optB88-vdW gives SnB2O3F2 (space group P31m) a computed smallest valence-to-conduction band gap at the same k-point of 4.778 eV. HSE06+D3(BJ) gives an atomically thin sheet of SnZnTe2 (space group P6_3mc) (layer count 1) a computed smallest valence-to-conduction band gap at the same k-point of 1.781 eV. HSE12s gives the (1 0 0) facet of BeHgS2 (space group Pna2_1) (12.8-Å-thick slab) a computed smallest valence-to-conduction band gap at the same k-point of 2.785 eV. HISS predicts that strontium orthogermanate (space group Fddd) has a computed smallest valence-to-conduction band gap at the same k-point of 6.257 eV. HSE06 predicts that the (1 0 0) facet of Zn5STe4 (space group Imm2) (8.4-Å-thick slab) has a computed smallest valence-to-conduction band gap at the same k-point of 2.802 eV. In the lab, bulk Ag2ZnGeS4 (tetragonal, I-42m) shows a band gap of 2.5 eV. HSE03 gives the (1 1 0) facet of wurtzite-stannite Ag2ZnGeS4 (10.2-Å-thick slab) a computed smallest valence-to-conduction band gap at the same k-point of 2.362 eV. HSE06 gives the (10-11) surface of AgAsO3 (space group R-3) (12.4 Å film) a computed smallest valence-to-conduction band gap at the same k-point of 2.510 eV. HSEsol predicts that an atomically thin sheet of MoSSe (space group Pmma) (2-layer slab) has a computed smallest valence-to-conduction band gap at the same k-point of 1.998 eV. LDA predicts that the (010) surface of Cd4HgS4Te (space group Cm) (4.2 Å film) has a computed smallest valence-to-conduction band gap at the same k-point of 2.111 eV. TASK predicts that In4GaP4As (space group Imm2) has a computed smallest valence-to-conduction band gap at the same k-point of 1.599 eV. rev-vdW-DF2 predicts that an atomically thin sheet of ScSiTe3 (space group P-31m) (2-layer slab) has a computed smallest valence-to-conduction band gap at the same k-point of 0.876 eV. HSE06 gives the (0 1 0) facet of strontium metasilicate (space group Pna2_1) (5.6-Å-thick slab) a computed smallest valence-to-conduction band gap at the same k-point of 5.003 eV. HSE06+D3(BJ) gives an atomically thin sheet of ZrSnSe4 (space group Cmc2_1) (2-layer slab) a computed smallest valence-to-conduction band gap at the same k-point of 1.319 eV. HSE06 predicts that the (110) surface of GaAlBi2 (space group I-42d) (4.5 Å film) has a computed smallest valence-to-conduction band gap at the same k-point of 1.683 eV. r²SCAN+rVV10 gives the (11-20) facet of YScCu2O4 (space group P-3m1) (8.4-Å-thick slab) a computed smallest valence-to-conduction band gap at the same k-point of 2.349 eV. rev-vdW-DF2 gives Pb2CdO2Cl2 (space group C2/m) a computed smallest valence-to-conduction band gap at the same k-point of 2.497 eV. TM gives an atomically thin sheet of Sb2STe2 (space group R-3m) (2-layer slab) a computed smallest valence-to-conduction band gap at the same k-point of 0.592 eV. HISS gives an atomically thin sheet of orthorhombic silicon diarsenide (layer count 1) a computed smallest valence-to-conduction band gap at the same k-point of 2.392 eV. r2SCAN predicts that the (100) surface of Al3B2As5 (space group Imm2) (7.4 Å film) has a computed smallest valence-to-conduction band gap at the same k-point of 0.736 eV. In the lab, GaTe0.5Se0.5 (alloy, monoclinic, C2/m) shows a band gap of 1.8 eV (nanostructure, photoluminescence). LDA gives an atomically thin sheet of Ga2TeSe (space group Pnma) (layer count 1) a computed smallest valence-to-conduction band gap at the same k-point of 1.695 eV. HSE12 gives the (11-20) facet of AlB3N4 (space group R3m) (6.7-Å-thick slab) a computed smallest valence-to-conduction band gap at the same k-point of 3.904 eV. HISS+SOC predicts that the (1 0 0) facet of Ca4BiTe2Br (space group I4/mmm) (15.7-Å-thick slab) has a computed smallest valence-to-conduction band gap at the same k-point of 1.714 eV. GW (G0W0 from r²SCAN) gives the (11-20) facet of LiSnBr3 (space group R3c) (3.6-Å-thick slab) a computed smallest valence-to-conduction band gap at the same k-point of 6.710 eV. PBEsol predicts that strontium selenite (space group P2_1/m) has a computed smallest valence-to-conduction band gap at the same k-point of 3.599 eV.